{"compound": "InFeO3", "space_group": "P63/mmc", "system": "+1.8% shear strain between [0001] and [11-20]", "method": "LDA", "calculated Eg [eV]": 0.0}
{"compound": "Na2PtC2", "space_group": "P-3m1", "method": "r²SCAN", "V/N [Å^3/atom]": 18}
{"compound": "CsErSe4", "space_group": "P4/nbm", "system": "+0.8% uniaxial strain along [001]", "method": "GGA-PBEsol", "remark": "not the ground state", "V/N [Å^3/atom]": 28}
{"compound": "MgCu2", "space_group": "I4/mmm", "system": "-1.5% uniaxial strain along [100]", "expt.": "unstrained MgCu2 (Fd-3m): volume = 14.42 Å³/atom (diffraction)", "method": "GGA-PBE", "V/N [Å^3/atom]": 14}
{"compound": "InBeN", "space_group": "Cmce", "method": "GGA-PBEsol", "a-axis lattice constant [angstrom]": 10.71, "b lattice parameter [angstrom]": 5.871, "lattice parameter c [angstrom]": 5.026, "crystallographic density Dx [g/cm³]": 5.797, "mean nearest-neighbor separation [angstrom]": 1.879, "smallest first-neighbour distance of beryllium [angstrom]": 1.623}
{"compound": "octalithium plumbate", "space_group": "R-3", "system": "at 2.5 GPa", "expt.": "Li8PbO6 (R-3) at ambient pressure: volume = 9.24 Å³/atom (diffraction)", "method": "SevenNet-l3i5 (machine-learned potential)", "V/N [Å^3/atom]": 9}
{"compound": "SnPbSi2Ge4", "space_group": "I-4", "system": "-2% biaxial strain in the (001) plane", "method": "GGA-PBEsol", "calculated Eg [eV]": 0.0}
{"compound": "GeSi13", "space_group": "Cm", "system": "-4.5% biaxial strain in the (001) plane", "method": "GGA-PBEsol", "longest Ge–X distance (X = first-shell neighbor) [angstrom]": 2.374, "out-of-plane strain normal to (001) [%]": 3.262}
{"compound": "defect chalcopyrite cadmium gallium telluride", "expt.": "volume = 31.32 Å³/atom (diffraction)", "method": "PBE+D3(BJ)", "V/N [Å^3/atom]": 32}
{"compound": "ordered In0.5Ga0.5N", "space_group": "P3m1", "method": "r2SCAN+rVV10", "formation energy from the elements [eV/atom]": -0.3}
{"compound": "AlB2N2P", "space_group": "Cm", "system": "-1% uniaxial strain along [001]", "method": "PBE+D3(BJ)", "lowest zone-centre optic mode frequency (negative when imaginary) [cm-1]": 179.8, "orientationally averaged electronic relative permittivity εr,∞": 5.977, "long-wavelength refractive index n∞ averaged over polarisation directions": 2.445}
{"compound": "MnFeNi2", "space_group": "Pmmm", "system": "+2.4% biaxial strain in the (001) plane", "method": "MEAM (force field)", "remark": "not the ground state", "strain energy [meV/atom]": 12.02, "half-trace of the in-plane stress tensor (compression negative) [GPa]": 6.748}
{"compound": "ordered Cd0.5Mg0.5Te", "space_group": "P3m1", "system": "-0.8% biaxial strain in the (0001) plane", "method": "GGA-PBEsol", "a-axis lattice constant [angstrom]": 4.539, "lattice parameter c [angstrom]": 7.513, "crystallographic density Dx [g/cm³]": 4.855, "mean nearest-neighbor separation [angstrom]": 2.787, "smallest first-neighbour distance of magnesium [angstrom]": 2.776, "longest Mg–X distance (X = first-shell neighbor) [angstrom]": 2.795}
{"compound": "ZrWO5", "space_group": "I4mm", "method": "revPBE", "remark": "doubtful", "hole conductivity effective mass (directional harmonic mean) [m0]": 1.635}
{"compound": "GaAl4BN6", "space_group": "P3m1", "method": "GGA-PBEsol", "a-axis lattice constant [angstrom]": 3.043, "lattice parameter c [angstrom]": 14.82, "crystallographic density Dx [g/cm³]": 3.807, "mean nearest-neighbor separation [angstrom]": 1.812}
{"compound": "manganese selenide", "space_group": "R-3m", "expt.": "MnSe (P63mc): volume = 24.70 Å³/atom (diffraction)", "method": "PET-OMat-S (machine-learned potential)", "V/N [Å^3/atom]": 20}
{"compound": "Tl2SbBi", "space_group": "P4/mmm", "method": "PBE+D3(BJ)", "formation energy from the elements [eV/atom]": 0.0}
{"compound": "CdZnAsCl", "space_group": "R3m", "system": "at 1.5 GPa", "method": "GGA-PBEsol", "relative change in volume ΔV/V0 [%]": -4.189}
{"compound": "ZrAg", "space_group": "P4/mmm", "method": "GGA-PBEsol", "crystallographic density Dx [g/cm³]": 8.734, "mean nearest-neighbor separation [angstrom]": 2.965, "a-axis lattice constant [angstrom]": 2.965, "lattice parameter c [angstrom]": 4.307, "shortest Ag nearest-neighbor distance [angstrom]": 2.965}
{"compound": "wurtz-stannite MgCu2SiSe4", "method": "LDA", "calculated Eg [eV]": 0.7}
{"compound": "rutile TiO2", "space_group": "P42/mnm", "expt.": "TiO2 (anatase, I41/amd): electron mass = 1 m_e (single crystal)", "method": "GGA-PBEsol", "remark": "doubtful", "average electron effective mass [m0]": 0.83}
{"compound": "MgPbHfTiO6", "space_group": "Amm2", "system": "at 6 GPa", "method": "r²SCAN", "hole conductivity effective mass (directional harmonic mean) [m0]": 0.684}
{"compound": "ScIn3O6", "space_group": "R3", "method": "LAK", "remark": "doubtful: it includes the strain energy of another functional's geometry", "formation energy from the elements [eV/atom]": -2.5}
{"compound": "ScGe2SbTe5", "space_group": "P3m1", "method": "rVV10", "a-axis lattice constant [angstrom]": 4.283, "lattice parameter c [angstrom]": 17.28, "crystallographic density Dx [g/cm³]": 5.744, "mean nearest-neighbor separation [angstrom]": 2.963}
{"compound": "In4B2N3P3", "space_group": "P3m1", "method": "rev-vdW-DF2", "DOS within ~0.4 eV of EF [states/eV per atom]": 0.195}
{"compound": "NbPtS4", "space_group": "P-3m1", "method": "LDA", "formation energy from the elements [eV/atom]": -0.9}
{"compound": "ordered AlAs0.5Sb0.5", "space_group": "R3m", "system": "+2.4% biaxial strain in the (10-10) plane, other dimensions held", "method": "MACE-MPA-0+D3(BJ) (machine-learned potential)", "lowest zone-centre optic mode frequency (negative when imaginary) [cm-1]": 61.37}
{"compound": "Mg3ZnSe4", "space_group": "Cmmm", "method": "GGA-PBEsol", "remark": "doubtful", "εs": 29}
{"compound": "R8 silicon", "expt.": "Si (phase not stated): density = 2.33 g/cm³ (p+ diffused layer)", "method": "GGA-PBEsol", "crystallographic density Dx [g/cm³]": 2.627, "mean nearest-neighbor separation [angstrom]": 2.360, "a-axis lattice constant [angstrom]": 9.368, "lattice parameter c [angstrom]": 5.605, "shortest Si nearest-neighbor distance [angstrom]": 2.360}
{"compound": "ordered Bi2Se1.5Te1.5", "space_group": "Pm", "system": "+1.5% biaxial strain in the (001) plane", "method": "PBE+D3(BJ)", "strain energy [meV/atom]": 2.610, "half-trace of the in-plane stress tensor (compression negative) [GPa]": 0.894}
{"compound": "In2Al3NP4", "space_group": "Cm", "system": "-2% biaxial strain in the (010) plane", "method": "MACE-MPA-0 (machine-learned potential)", "strain energy [meV/atom]": 9.142, "half-trace of the in-plane stress tensor (compression negative) [GPa]": -3.693}
{"compound": "AgCu11Al4", "space_group": "P-4m2", "method": "PET-OMAD-S (machine-learned potential)", "VRH shear modulus G [GPa]": 47.80, "E_Hill [GPa]": 127.9, "elastic constant C11 [GPa]": 156.3, "elastic constant C12 [GPa]": 119.0, "elastic constant C13 [GPa]": 117.5, "elastic constant C33 [GPa]": 161.7}